Formula & Symmetry & Theory & Remark & Result & measured \\
\hline
Hf₂Fe₄InAs & R-3m, #166 & MACE-MPA-0 (machine-learned potential) & - & c44 45.48 GPa & - \\
VNb₂CN₂ & P3m1, #156 & PET-OMAD-S (machine-learned potential) & - & c44 95.64 GPa; ν_VRH 0.332; aggregate compressional wave velocity VP 7.549 km s⁻¹; polycrystalline shear wave velocity 3.783 km s⁻¹; Debye temperature from elastic wave velocities 585.8 K & - \\
Mg3PdCo8 & P-4m2 & EAM (force field) & - & c44 57.04 GPa & - \\
PbGe₄ & I-4m2, #119 & MACE-MPA-0 (machine-learned potential) & - & c44 26.70 GPa & - \\
W₃RuN₄ & P3m1, #156 & PET-OMat-S (machine-learned potential) & - & c44 45.56 GPa & - \\
Ti₃Zn₅ & P4/mmm, #123 & PET-OMat-S (machine-learned potential) & - & c44 84.90 GPa & - \\
hexagonal HfB₂ & - & PET-MAD-S 1.6 (machine-learned potential) & - & c44 222.9 GPa; ν_VRH 0.098; aggregate compressional wave velocity VP 6.419 km s⁻¹; polycrystalline shear wave velocity 4.286 km s⁻¹; Debye temperature from elastic wave velocities 652.2 K & Poisson's ratio 0.12 (polycrystal), Debye temperature 550 K \\
Ba₅Si₃ & I4/mcm, #140 & MACE-MPA-0 (machine-learned potential) & - & c44 13.78 GPa; ν_VRH 0.305; aggregate compressional wave velocity VP 3.183 km s⁻¹; polycrystalline shear wave velocity 1.687 km s⁻¹; Debye temperature from elastic wave velocities 168.4 K & - \\
LiAlTe₂ & R3m, #160 & PET-OMat-S (machine-learned potential) & - & c44 8.06 GPa & - \\
NbCrCN & P3m1, #156 & MACE-MPA-0 (machine-learned potential) & - & c44 102.4 GPa; ν_VRH 0.323; aggregate compressional wave velocity VP 7.494 km s⁻¹; polycrystalline shear wave velocity 3.829 km s⁻¹; Debye temperature from elastic wave velocities 598.8 K & - \\
Cd₃SSeTe & P3m1, #156 & PW91 & - & c44 12.62 GPa; ν_VRH 0.371; aggregate compressional wave velocity VP 3.501 km s⁻¹; polycrystalline shear wave velocity 1.587 km s⁻¹; Debye temperature from elastic wave velocities 170.3 K & - \\
In4AlN5 & R-3m & MACE-MPA-0 (machine-learned potential) & - & c44 97.04 GPa; ν_VRH 0.278; aggregate compressional wave velocity VP 6.439 km s⁻¹; polycrystalline shear wave velocity 3.571 km s⁻¹; Debye temperature from elastic wave velocities 516.4 K & - \\
infinite-layer CaCuO₂ & - & MACE-MPA-0 (machine-learned potential) & - & c44 40.69 GPa; ν_VRH 0.270; aggregate compressional wave velocity VP 6.838 km s⁻¹; polycrystalline shear wave velocity 3.840 km s⁻¹; Debye temperature from elastic wave velocities 554.2 K & - \\
Sc₅InN₆ & P4/mmm, #123 & GGA-PBEsol & - & c44 150.3 GPa; ν_VRH 0.212; aggregate compressional wave velocity VP 8.857 km s⁻¹; polycrystalline shear wave velocity 5.356 km s⁻¹; Debye temperature from elastic wave velocities 782.2 K & - \\
InGaAlSb₃ & P3m1, #156 & MACE-MPA-0+D3(BJ) (machine-learned potential) & - & c44 18.66 GPa; ν_VRH 0.314; Vickers hardness (empirical model) 3.320 GPa; aggregate compressional wave velocity VP 3.942 km s⁻¹; polycrystalline shear wave velocity 2.054 km s⁻¹; Debye temperature from elastic wave velocities 218.7 K & - \\
BaAl₂TiO₆ & P4/mmm, #123 & MACE-MPA-0+D3(BJ) (machine-learned potential) & - & c44 77.09 GPa & - \\
Hf₃NbFe₈ & P3m1, #156 & PET-OMat-S (machine-learned potential) & - & c44 56.84 GPa; ν_VRH 0.262; aggregate compressional wave velocity VP 4.248 km s⁻¹; polycrystalline shear wave velocity 2.413 km s⁻¹; Debye temperature from elastic wave velocities 333.7 K & - \\
wurtzite InP & P6₃mc, #186 & GFN1-xTB (tight binding) & - & c44 20.26 GPa; ν_VRH 0.335; Vickers hardness (empirical model) 3.783 GPa; aggregate compressional wave velocity VP 4.723 km s⁻¹; polycrystalline shear wave velocity 2.351 km s⁻¹; Debye temperature from elastic wave velocities 262.8 K & InP (F-43m): Poisson's ratio 0.292 (isotropic average of measured elastic constants), microindentation hardness 4.1 GPa, longitudinal speed of sound 5.13 km/s, Debye temperature 321 K; InP (zincblende, F-43m): transverse speed of sound 3.1 km/s (300 K) \\
Mg₃O₂S & P-3m1, #164 & SevenNet-0 (machine-learned potential) & - & c44 54.52 GPa; ν_VRH 0.265; aggregate compressional wave velocity VP 7.317 km s⁻¹; polycrystalline shear wave velocity 4.139 km s⁻¹; Debye temperature from elastic wave velocities 595.3 K & - \\
Ni2MgSn & Fm-3m & GGA-PBEsol & - & c44 88.52 GPa; ν_VRH 0.319; aggregate compressional wave velocity VP 5.119 km s⁻¹; polycrystalline shear wave velocity 2.638 km s⁻¹; Debye temperature from elastic wave velocities 363.8 K & - \\
hexagonal-diamond Ge & P6₃/mmc, #194 & GGA-PBEsol & - & c44 37.07 GPa; ν_VRH 0.218; Vickers hardness (empirical model) 6.969 GPa; aggregate compressional wave velocity VP 4.937 km s⁻¹; polycrystalline shear wave velocity 2.964 km s⁻¹; Debye temperature from elastic wave velocities 343.5 K & Ge (Fd-3m): Poisson's ratio 0.28, Knoop hardness 7.65 GPa, longitudinal speed of sound 5400 m/s (low frequency); Ge (cubic, Fd-3m): transverse speed of sound 3.207 km/s (0 K); Ge (diamond, Fd-3m): Debye temperature 370 K (0 K) \\
GaAlNSb & R3m, #160 & MACE-MPA-0 (machine-learned potential) & doubtful: it relaxed to a cell whose proportions differ from the given one's by over 8% & c44 12.27 GPa & - \\
GeSi7C8 & R3m & SevenNet-l3i5 (machine-learned potential) & - & c44 107.1 GPa; ν_VRH 0.247; Vickers hardness (empirical model) 18.86 GPa; aggregate compressional wave velocity VP 10.25 km s⁻¹; polycrystalline shear wave velocity 5.943 km s⁻¹; Debye temperature from elastic wave velocities 890.5 K & - \\
TiSiC2 & P63mc & PET-OMat-S (machine-learned potential) & - & c44 41.78 GPa; ν_VRH 0.310; aggregate compressional wave velocity VP 8.860 km s⁻¹; polycrystalline shear wave velocity 4.645 km s⁻¹; Debye temperature from elastic wave velocities 677.0 K & - \\